Simulation summary

compound; space group; case; method; remark; effective mass of electrons [mₑ]; observed
TiZrRb4As4; #23; -; PBEsol; -; 1.38; -
MgC2; #136; (100)-plane biaxial strain: +3%, cell clamped out of plane; HLE17; -; 0.53; -
MoSe2; P-6m2; at 4 GPa; r2SCAN+rVV10; -; 0.52; MoSe2 (1H monolayer, P63/mmc): electron mass 0.8 m_e (monolayer, temperature dependence of Shubnikov-de Haas oscillation amplitude)
C8H7ClO2Ru; #2; (001) plane strained biaxially by +3%; r2SCAN; -; 2.97; -
Li4Sc4Te7Se; #160; -; PBEsol; doubtful: the gap is so narrow that the bands may be inverted; 0.59; -
ZnHg2CdS4; #156; -; r2SCAN; -; 0.09; -
SnC; #186; +1.6% uniaxial deformation along [11-20]; LDA; -; 0.10; -
Na2InBiI6; R3; -; PBEsol; doubtful; 0.53; -
orthorhombic AgCNS; Pnnm; -1% uniaxial strain along [001]; PBEsol; -; 0.64; -
BaCaHf2O6; Amm2; -; PBEsol; -; 0.68; -
ZnCdMg2S4; #156; -; LAK; -; 0.27; -
Pb5S2SeTe2; #107; -; r2SCAN; -; 0.98; -